compound & space group & case & functional & remark & result & experimental value \\
\hline
PdPtSi & P$\bar{6}$2m, hexagonal & - & PET-OMat-S (machine-learned potential) & - & E$_{form}$ -0.72 eV per atom & - \\
ZnTe & - & uniaxially strained by +3% along [110] & bond-order (force field) & - & cell volume per atom 27.7 Å^3/atom & unstrained ZnTe (F-43m): volume = 28.22 Å³/atom (diffraction) \\
RuCoAl2 & Fm-3m & - & r2SCAN & without LO-TO splitting & highest phonon wavenumber at q = 0 (without LO–TO splitting) 361 cm-1 & - \\
Ti$_4$CN$_3$ & P4/mmm, tetragonal & uniaxially strained by +2% along [001] & PBE & - & mean strain normal to the load axis -0.352 % & - \\
ordered In$_{0.5}$Al$_{0.5}$BP$_2$ & Amm2, orthorhombic & uniaxially strained by +2% along [001] & r2SCAN & - & reciprocal of the direction-averaged inverse hole effective mass 0.293 m_0; elastic strain energy 3.862 meV atom⁻¹; uniaxial stress (tension positive) 3.775 GPa & - \\
MgBi$_2$SnO$_6$ & Cm, monoclinic & - & PBE & - & m$_e$* 0.70 m_0 & - \\
Cd$_3$Hg$_3$S$_4$Se$_2$ & Cm, monoclinic & - & SevenNet-0 (machine-learned potential) & - & E$_{form}$ -0.39 eV per atom & - \\
Li$_6$Ti$_2$CrF$_{18}$ & P$\bar{3}$m1, trigonal & - & PBE+U & - & E$_{form}$ -3.33 eV per atom & - \\
ordered In$_{0.25}$Ga$_{0.75}$N & Pm, monoclinic & - & PBE & - & minimum distance from Ga to its nearest neighbors 1.925 Å; longest Ga–X distance (X = first-shell neighbor) 2.018 Å & - \\
HfGeO$_4$ & I$\bar{4}$m2, tetragonal & - & PBE & without LO-TO splitting & highest phonon wavenumber at q = 0 (without LO–TO splitting) 725 cm-1 & - \\
FeCoGa$_2$ & P4/mmm, tetragonal & uniaxially strained by -2.4% along [110] & PBE & - & DOS within ~0.2 eV of E$_F$ 0.728 states/eV per atom; mean carrier speed at the Fermi energy 2.697 10⁵ m/s; spin polarization near E$_F$ -56.17 %; largest local magnetic moment (spin contribution) 0.588 μ_B & - \\
GaBNP & P3m1, trigonal & under an applied pressure of 5 GPa & PBE & - & bulk elastic modulus 176 GPa & - \\
ordered In$_{0.5}$Al$_{0.5}$N & P3m1, trigonal & - & PBEsol & - & isotropic shear modulus μ (Hill approximation) 75.37 GPa; Hill-averaged Young's modulus 195.7 GPa; single-crystal elastic constant C11 262.3 GPa; single-crystal elastic constant C12 109.5 GPa; single-crystal elastic constant C13 96.63 GPa & - \\
Sn & I4/mmm & - & GFN1-xTB (tight binding) & - & single-crystal elastic constant C44 14.67 GPa; VRH Poisson's ratio 0.396; Vickers hardness (empirical model) 1.774 GPa; polycrystalline longitudinal sound velocity 3.543 km s⁻¹; transverse acoustic velocity v$_T$ in polycrystalline form 1.470 km s⁻¹; Debye temperature from elastic constants 149.6 K & Sn (I41/amd): Vickers hardness = 7 kgf/mm² (microhardness), longitudinal speed of sound = 3.32 km/s (293 K, isotropic solid), transverse speed of sound = 1670 m/s (298 K, rolled), Debye temperature = 200 K (calorimetric, limit T to 0 K); Sn (β (white), I41/amd): Poisson's ratio = 0.332 \\
ordered Sn$_{0.5}$Ge$_{0.5}$O & Pmn2$_1$, orthorhombic & - & rev-vdW-DF2 & - & E$_{form}$ -1.31 eV per atom & - \\
FeMn$_2$Ni & P4/mmm, tetragonal & - & LAK & not the ground state & magnetic moment 2.52 Bohr magnetons per atom & - \\
Cr$_3$MnGaSn & P4mm, tetragonal & - & PBE & - & cell volume per atom 13.4 Å^3/atom & - \\
RbAu & Pm$\bar{3}$m, cubic & biaxially strained by -3% in the (001) plane & MACE-MPA-0 (machine-learned potential) & - & cell volume per atom 35.1 Å^3/atom & unstrained RbAu (Pm-3m): volume = 34.41 Å³/atom (293 K, diffraction) \\
Cd$_3$Y$_2$Pb$_3$ & P$\bar{6}$m2, hexagonal & - & PBE & - & DOS within ~0.2 eV of E$_F$ 0.463 states/eV per atom & - \\
SnGe$_2$O$_6$ & C2/c, monoclinic & biaxially strained by +1% in the (001) plane & rigid-ion Morse (force field) & - & softest optical mode frequency at q = 0 (negative if unstable) 107.8 cm-1 & - \\
ordered Ge$_{1.5}$Si$_{1.5}$N$_4$ & Cc, monoclinic & under an applied pressure of 20 GPa & r2SCAN+D3(BJ) & doubtful & reciprocal of the direction-averaged inverse hole effective mass 1.375 m_0 & - \\
spinel Si$_3$N$_4$ & - & biaxially strained by -1.5% in the (001) plane & r2SCAN+D3(BJ) & - & elastic strain energy 7.736 meV atom⁻¹; mean biaxial stress (tension positive) -10.20 GPa & - \\
ScBCO & - & nanosheet, cell parameters taken from GaBCO & LDA & doubtful: the gap is so narrow that the bands may be crossed or inverted & calculated bandgap 0.13 eV & - \\
ordered Hf$_{0.5}$Ti$_{1.5}$CN & Pmm2, orthorhombic & uniaxially strained by -1.5% along [010] & GFN1-xTB (tight binding) & - & cell volume per atom 9.8 Å^3/atom & - \\